Computed values

SevenNet-l3i5 (machine-learned potential) predicts that CaSrSn₂Se₆ (Fm3̄m) has a lowest optical phonon frequency at Γ (imaginary shown as negative) of -141.2 1/cm.

DFT (LDA) gives PdReTe₄ (P3̄m1) (at 6 GPa) an electronic density of states near the Fermi level (within about 0.2 eV) of 0.880 states/eV per atom.

GFN1-xTB (tight binding) predicts that NbWS3Se (P3m1) (-0.8% biaxial strain in the (0001) plane) has a mean atomic volume of 17 Å^3/atom.

PBE+D3(BJ) predicts that TiSnS₄ (P3m1) has an a of 3.529 Å, a lattice parameter c of 11.48 Å, a mass density of 3.954 g cm⁻³ and a nearest-neighbor distance averaged over all atoms of 2.496 Å.

DFT (LDA) predicts that alpha-TiNBr (Pmmn) (+1.5% biaxial strain in the (001) plane) (remark: without LO-TO splitting) has a highest phonon wavenumber at q = 0 (without LO–TO splitting) of 634 1/cm.

DFT-r2SCAN gives β-brass (CuZn) an electronic density of states near the Fermi level (within about 0.2 eV) of 0.235 states/eV per atom and an average Fermi velocity of 14.06 10⁵ m/s.

r²SCAN+rVV10 gives L12 PtFe₃ an electronic density of states near the Fermi level (within about 0.2 eV) of 0.958 states/eV per atom, an average Fermi velocity of 3.055 10⁵ m/s, a near-E_F spin polarization of -79.74 % and a highest spin magnetic moment among all atomic sites of 3.056 Bohr magnetons. In the lab, PtFe3 (Pm-3m) shows an ordered moment of 2.7 μB (ordered fcc, for Fe).

DFT-PBEsol predicts that Ti₂CdSi (Pmmm) (+5.4% shear strain between [010] and [100]) has a nearest-neighbor distance averaged over all atoms of 2.694 Å, a shortest Cd–neighbor distance in the first coordination shell of 2.824 Å and a maximum first-shell bond length around cadmium of 2.929 Å.

DFT-PBEsol gives Li₁₂TeMoN₈ (P4̄m2) a mean atomic volume of 10 Å^3/atom.

DFT-PBEsol predicts that HfRhSi (P-62m) has a mean atomic volume of 15 Å^3/atom.

EAM (force field) gives PtNi₂Al₃ (Fmm2) (+1.2% uniaxial strain along [100]) a mean atomic volume of 15 Å^3/atom.

DFT (LDA) gives Ti₂CrN₃ (P3̄m1) a magnetization M of 0.3 Bohr magnetons per atom.

DFT-r2SCAN predicts that hexagonal close-packed Zn (+2% uniaxial strain along [0001], other dimensions held) (remark: without LO-TO splitting) has a highest phonon wavenumber at q = 0 (without LO–TO splitting) of 134 1/cm. As measured, unstrained Zn (hcp, P63/mmc) has a highest zone-centre phonon of 4.57 THz, or 152 cm⁻¹ (80 K, Γ3+ mode).

DFT-PBEsol predicts that K₂MgO₂ (Immm) has a lowest optical phonon frequency at Γ (imaginary shown as negative) of 82.27 1/cm.

vdW-DF-cx predicts that TaVN2 (P-6) (-1% biaxial strain in the (0001) plane) has an electronic density of states near the Fermi level (within about 0.4 eV) of 0.241 states/eV per atom.

revPBE+D3(BJ) predicts that InPbSe2 (P4/mmm) has an electronic density of states near the Fermi level (within about 0.2 eV) of 0.318 states/eV per atom and an average Fermi velocity of 5.998 10⁵ m/s.

DFT-PBEsol gives TaVO₅ (P2₁/m) a m_h* (harmonic average over directions) of 2.519 m_0.

PET-MAD-S 1.6 (machine-learned potential) predicts that CuPt-ordered Ga₂AsSb (R3m) (-0.5% uniaxial strain along [0001]) has a mean atomic volume of 26 Å^3/atom.

DFT-PBE gives Mn₃FeP₄ (Pm) (+0.75% biaxial strain in the (010) plane) a mean atomic volume of 12 Å^3/atom.

DFT-r2SCAN gives an atomically thin sheet of VWMoS₆ a work function φ of 5.9 eV.

DFT-r2SCAN predicts that MnPt (Pm-3m) (remark: not the ground state) has a calculated band gap E_g of 0.0 eV. In experiments on MnPt (P4/mmm), the band gap is 0 eV (metallic, no gap).

DFT-PBE predicts that Ga₃AlP₂As₂ (Amm2) (-1.2% uniaxial strain along [010]) has a mean atomic volume of 22 Å^3/atom.

PET-MAD-S 1.6 (machine-learned potential) gives WSiC₂ (P3m1) an incompressibility of 242 GPa.

DFT-PBEsol predicts that Sr₂HfSnO₆ (I4/m) (+1.5% biaxial strain in the (001) plane) has a mean atomic volume of 14 Å^3/atom.

EAM (force field) predicts that Pt₃Ag₂Cu₇ (P4̄m2) has an incompressibility of 135 GPa.

DFT-r2SCAN gives Co (Fm3̄m) a magnetization M of 1.9 Bohr magnetons per atom. In experiments on it, the saturation moment per atom is 1.7 μB (fcc, approximate value).

rVV10 gives Re₂SSe₂Te (P3m1) a mass density of 8.874 g cm⁻³, a nearest-neighbor distance averaged over all atoms of 2.545 Å, an a of 3.382 Å, a lattice parameter c of 13.04 Å and an average distance from the Re site to the atoms in its nearest-neighbour shell of 2.502 Å.

DFT (LDA) predicts that Hf₂ZrTiS₈ (P4̄2m) (at 7.5 GPa) has a relative volume variation of -5.678 %.

rSCAN predicts that Zr₂CS MAX phase has a calculated band gap E_g of 0.0 eV. When Zr2CS (P63/mmc) is measured, the band gap is 0 eV (211 MAX phase, hexagonal, metallic, no gap).

DFT-PBEsol gives Hg₃S₂Se (I4̄m2) a mean atomic volume of 27 Å^3/atom.

DFT-PBE gives cubic NaTaO₃ a mean atomic volume of 13 Å^3/atom. When NaTaO3 (Pm-3m) is measured, the volume is 12.15 Å³/atom (diffraction).

DFT-PBEsol gives MgAl₃B₈ (Pmmm) (+1.2% biaxial strain in the (001) plane) a lowest optical phonon frequency at Γ (imaginary shown as negative) of 210.8 1/cm.